{"compound": "NiGa2", "space_group": "P-3m1", "method": "MACE-MPA-0 (machine-learned potential)", "remark": "doubtful: the cell is unstable against strain in DFT", "elastic constant C11 [GPa]": 80.63, "elastic constant C12 [GPa]": 81.95, "elastic constant C13 [GPa]": 61.42, "elastic constant C33 [GPa]": 177.2, "elastic constant C44 [GPa]": -4.31}
{"compound": "WNbAlC", "space_group": "P-6m2", "method": "DFT (PBE)", "cell volume per atom [A^3/atom]": 14}
{"compound": "zinc(II) oxide", "system": "+2.25% biaxial strain in the (0001) plane, other dimensions held", "experiment": "unstrained ZnO (P63mc): hole mass 0.59 m_e (overall value)", "method": "DFT (PBE)", "hole effective mass (harmonic mean over directions) [m0]": 0.376, "E_strained − E_unstrained [meV atom⁻¹]": 10.68, "average of the two in-plane principal stresses (tension taken as positive) [GPa]": 6.019}
{"compound": "C2 Hf1 Si1", "space_group": "R3m", "system": "+2% uniaxial strain along [0001]", "method": "HSE06@PBE", "calculated energy gap [eV]": 2.0}
{"compound": "B3 beryllium telluride", "method": "PW91", "cell volume per atom [A^3/atom]": 23}
{"compound": "Ge2 Hf1 Si2 Ti1", "space_group": "F222", "method": "r2SCAN meta-GGA", "remark": "without LO-TO splitting", "highest-frequency Γ mode without LO–TO splitting [cm^-1]": 368}
{"compound": "Mg1 O2 Zn1", "space_group": "R3m", "system": "+1.5% biaxial strain in the (0001) plane, other dimensions held", "method": "DFT (PBEsol)", "remark": "without LO-TO splitting", "highest-frequency Γ mode without LO–TO splitting [cm^-1]": 523}
{"compound": "antifluorite sodium selenide", "system": "+2% biaxial strain in the (001) plane", "method": "DFT (PBEsol)", "modulus of rigidity (Hill average) [GPa]": 14.68, "Young's modulus (Voigt–Reuss–Hill average) [GPa]": 36.13, "E_strained − E_unstrained [meV atom⁻¹]": 3.206, "average of the two in-plane principal stresses (tension taken as positive) [GPa]": 0.978, "VRH Poisson's ratio": 0.230}
{"compound": "zinc-blende InP", "space_group": "F-43m", "system": "+2.4% uniaxial strain along [110]", "experiment": "unstrained InP (zincblende, F-43m): electron mass 0.077 m_e (300 K)", "method": "DFT (PBE)", "average electron effective mass [m0]": 0.03}
{"compound": "Ag1 Al3", "space_group": "Cmmm", "method": "DFT-LDA", "mean density of states in a window of roughly ±0.2 eV centred on E_F [states/eV per atom]": 0.353, "⟨v_F⟩ [10⁵ m/s]": 10.68}
{"compound": "zinc blende boron phosphide", "experiment": "BP (F-43m): smallest direct gap 4.25 eV (film, photo- and electroreflectance)", "method": "r2SCAN meta-GGA", "calculated direct band gap [eV]": 3.646}
{"compound": "A15 Nb3Ga", "space_group": "Pm-3n", "experiment": "volume 17.21 Å³/atom (diffraction)", "method": "DFT (PBEsol)", "cell volume per atom [A^3/atom]": 17}
{"compound": "MgGeN2", "space_group": "P3m1", "system": "+1.5% biaxial strain in the (0001) plane", "method": "DFT (PBEsol)", "modulus of rigidity (Hill average) [GPa]": 68.81, "Young's modulus (Voigt–Reuss–Hill average) [GPa]": 174.2, "elastic constant C11 [GPa]": 224.8, "elastic constant C12 [GPa]": 83.62, "elastic constant C13 [GPa]": 62.19, "elastic constant C33 [GPa]": 252.2}
{"compound": "CsCl-type PdCa", "space_group": "Pm-3m", "method": "DFT (PBEsol)", "mean density of states in a window of roughly ±0.2 eV centred on E_F [states/eV per atom]": 0.386, "⟨v_F⟩ [10⁵ m/s]": 6.427, "modulus of rigidity (Hill average) [GPa]": 20.95, "Young's modulus (Voigt–Reuss–Hill average) [GPa]": 56.58, "elastic constant C11 [GPa]": 79.10, "elastic constant C12 [GPa]": 54.82}
{"compound": "magnesium sulphide", "space_group": "P63mc", "experiment": "MgS (Fm-3m): volume 17.61 Å³/atom (diffraction)", "method": "PET-OMAD-S (machine-learned potential)", "cell volume per atom [A^3/atom]": 23}
{"compound": "antifluorite lithium telluride", "system": "-1.2% uniaxial strain along [111]", "method": "DFT (PBEsol)", "hole effective mass (harmonic mean over directions) [m0]": 0.447, "modulus of rigidity (Hill average) [GPa]": 18.97, "Young's modulus (Voigt–Reuss–Hill average) [GPa]": 46.43, "E_strained − E_unstrained [meV atom⁻¹]": 0.506, "uniaxial stress (+ tensile, − compressive) [GPa]": -0.603}
{"compound": "Mo3 N4 W1", "space_group": "P-6m2", "method": "r2SCAN meta-GGA", "mean density of states in a window of roughly ±0.2 eV centred on E_F [states/eV per atom]": 0.334, "modulus of rigidity (Hill average) [GPa]": 236.4, "Young's modulus (Voigt–Reuss–Hill average) [GPa]": 585.4, "elastic constant C11 [GPa]": 662.4, "elastic constant C12 [GPa]": 214.0, "elastic constant C13 [GPa]": 209.6}
{"compound": "Ag1 Li1", "space_group": "I41/amd", "method": "DFT (PBEsol)", "300 K lattice-scattering resistivity in the basal plane [μΩ-cm]": 7.377, "ρ_ph(300 K) along c [μΩ-cm]": 4.591, "electron-phonon coupling strength λ": 0.254, "electron mean free path (EMFP) at 300 K [nm]": 17.99}
{"compound": "RuNbN", "space_group": "P4/nmm", "method": "PET-OMat-S (machine-learned potential)", "heat of formation [eV per atom]": 0.1}
{"compound": "fluorite-type NbH2", "space_group": "Fm-3m", "experiment": "a = 4.56 Å (fluorite)", "method": "DFT (PBEsol)", "lattice constant a [Å]": 4.515, "D_calc [g/cm3]": 6.850, "average nearest-neighbor distance [Å]": 1.955, "average nearest-neighbor distance around Nb (CN = 8) [Å]": 1.955}
{"compound": "LiScS2", "space_group": "R-3m", "system": "at 2 GPa", "method": "HSE06 hybrid DFT", "calculated energy gap [eV]": 2.3}
{"compound": "rock salt calcium selenide", "space_group": "Fm-3m", "experiment": "bulk modulus 51 GPa", "method": "DFT (PBEsol)", "bulk modulus B [GPa]": 52}
{"compound": "CuPt-ordered InAlP2", "space_group": "R3m", "method": "DFT (PBE)", "heat of formation [eV per atom]": -0.4}
{"compound": "B3 In1 N4", "space_group": "P-43m", "method": "DFT-LDA", "heat of formation [eV per atom]": -0.5}